- Ir₄ZnB₃ in Amm2, orthorhombic: DFT (PBE) average volume per atom 11.7 Å3/atom; vs experiment: Ir4ZnB3 (Pmmm): volume 11.44 Å³/atom (diffraction)
- Ca₂Ge₂Bi in P4/mbm, tetragonal: r2SCAN meta-GGA average volume per atom 25.7 Å3/atom
- MnNi₆GeTe in Cmcm, orthorhombic: r2SCAN+rVV10 average volume per atom 13.2 Å3/atom
- NH₄H₂PO₂ in Cmme, orthorhombic: r2SCAN+D4 average volume per atom 8.2 Å3/atom; vs experiment: volume 8.55 Å³/atom (173 K, diffraction)
- NaPdPS₄ in I4/mcm, tetragonal: DFT (PBE) average volume per atom 25.0 Å3/atom; vs experiment: volume 23.33 Å³/atom (diffraction)
- ScHf₂O₆ in P4₂/mnm, tetragonal: DFT (PBE) average volume per atom 12.9 Å3/atom
- Na2ZnS2 in Ibam: DFT (PBE) average volume per atom 21.6 Å3/atom
- sodium manganese trifluoride in Pm-3m, cubic: r2SCAN+U average volume per atom 14.2 Å3/atom; vs experiment: NaMnF3 (Pnma): volume 12.76 Å³/atom (diffraction)
- double perovskite Sr₂MnUO₆: r2SCAN+U average volume per atom 14.3 Å3/atom
- GdRhPdSn in F-43m, cubic: DFT (PBE) average volume per atom 19.4 Å3/atom
- Cs₂Li₂TiSe₄ in P4₂/mcm, tetragonal: r2SCAN+rVV10 average volume per atom 29.7 Å3/atom
- La8Ir3Si3 in R3: DFT (PBE) average volume per atom 27.4 Å3/atom